DFT results

[HSE06] LiZrPtIn (No. 216): calculated smallest direct gap = 2.11 eV
[r2SCANh] Bi2ZrTiO7 (No. 1): calculated smallest direct gap = 4.02 eV, ρ_calc = 7.25 g/cm3
[HSE06] Th2N2S (No. 164): calculated smallest direct gap = 2.59 eV, calculated E_gap with SO coupling = 2.32 eV, ρ_calc = 9.07 g/cm3, energy relative to competing phases = -294 meV/atom [experiment: density 9.04 g/cm³ (Ce2O2S type, X-ray density, X-ray diffraction)]
[r2SCANh] ZnTiO3 (No. 14): calculated smallest direct gap = 4.15 eV, ρ_calc = 5.34 g/cm3, energy relative to competing phases = 68 meV/atom [experiment: ZnTiO3 (R-3): band gap 3.06 eV, density 5.16 g/cm³]
[HSE06] MoNOF7 (No. 2): calculated smallest direct gap = 4.89 eV
[HSE06+D3] ZrCl2 (No. 194): calculated smallest direct gap = 2.11 eV, ρ_calc = 4.40 g/cm3, energy relative to competing phases = -110 meV/atom
[HSE06] Te4S (No. 154): calculated smallest direct gap = 1.13 eV
[HSE06] ordered W0.75Mo0.25Te2 (No. 194): calculated smallest direct gap = 1.29 eV
[HSE06] ZnBe3Se4 (No. 186): calculated smallest direct gap = 3.72 eV, calculated E_gap with SO coupling = 3.57 eV
[r2SCAN0] Cs6Lu8O12(O2)3 (No. 2): calculated smallest direct gap = 4.26 eV, ρ_calc = 7.10 g/cm3, energy relative to competing phases = 71 meV/atom
[HSE06] anatase-type ZrO2 (No. 141): calculated smallest direct gap = 5.78 eV [experiment: ZrO2 (monoclinic, P21/c): smallest direct gap 5.3 eV (electron energy loss spectroscopy)]
[HSE06] In4Ge(PF6)4Cl2 (C2): calculated smallest direct gap = 5.20 eV